First-principles data

According to r2SCAN, NaYGa₂Br₆ [P2₁/c, No. 14] has a volume per atom of 30.9 Å^3/atom.

At the r2SCAN level, NdNiSb2 [P4/nmm] shows a volume per atom of 23.6 Å^3/atom.

At the r2SCAN+rVV10 level, Rb₃YAs₂ [Ibam, No. 72] shows a volume per atom of 39.0 Å^3/atom.

According to vdW-DF-cx, Hf₂Br₆Cl [P1̄, No. 2] has a volume per atom of 30.2 Å^3/atom.

According to r2SCAN, CaH2S2 [P-3m1] has a volume per atom of 19.7 Å^3/atom.

At the r2SCAN level, LaNiSi [P4/nmm] shows a volume per atom of 20.2 Å^3/atom.

According to r2SCAN+rVV10, scheelite-type PbWO4 [I41/a] has a volume per atom of 14.8 Å^3/atom. When it is measured, the volume is 14.91 Å³/atom (diffraction).

At the r2SCAN level, NaYS₂ (sodium yttrium sulfide) [R3̄m, No. 166] shows a volume per atom of 22.6 Å^3/atom. In experiments on it, the volume is 22.49 Å³/atom (302 K, diffraction).

At the r2SCAN+rVV10 level, LiSc₂Po₂Te₂ [R3̄m, No. 166] shows a volume per atom of 29.1 Å^3/atom.

According to HSE06, NaLi₃I₃Cl [Pm3̄m, No. 221] has a volume per atom of 27.0 Å^3/atom.

According to r2SCAN+U, NiMn3O8 [P4332] has a volume per atom of 10.7 Å^3/atom.

At the rev-vdW-DF2 level, monoclinic lithium carbonate shows a volume per atom of 9.8 Å^3/atom. Experiment gives it a volume of 9.74 Å³/atom (diffraction).

At the r2SCAN level, TbNiSb2 [P4/nmm] shows a volume per atom of 22.3 Å^3/atom.

At the r2SCAN+rVV10 level, CuAlGeSe₄ [I4̄, No. 82] shows a volume per atom of 23.3 Å^3/atom.

According to r2SCAN, La3ThCN3 [Pm-3m] has a volume per atom of 18.6 Å^3/atom.

At the r2SCAN level, UFe₈Al₄ [I4/mmm, No. 139] shows a volume per atom of 13.9 Å^3/atom.

According to r2SCAN+rVV10, CaO₂ (calcium peroxide) [C2/c, No. 15] has a volume per atom of 12.2 Å^3/atom.

According to r2SCAN+rVV10, calcite-type zinc carbonate has a volume per atom of 9.2 Å^3/atom. In the lab, it shows a volume of 9.39 Å³/atom (diffraction).

At the r2SCAN level, CaDySi [Pnma, No. 62] shows a volume per atom of 26.8 Å^3/atom.

At the r2SCAN level, YAgSn [P63mc] shows a volume per atom of 23.8 Å^3/atom.

According to r2SCAN, SrPaF₇ [P2₁/m, No. 11] has a volume per atom of 14.7 Å^3/atom.

At the r2SCAN+rVV10 level, Ti9Mo2Re6Cd2 [I4/mmm] shows a volume per atom of 15.7 Å^3/atom.

According to r2SCAN+rVV10, RbCeO₂F [P4/mmm, No. 123] has a volume per atom of 17.8 Å^3/atom.

According to r2SCAN, MgSb₂As₂ [P4₁2₁2, No. 92] has a volume per atom of 27.2 Å^3/atom.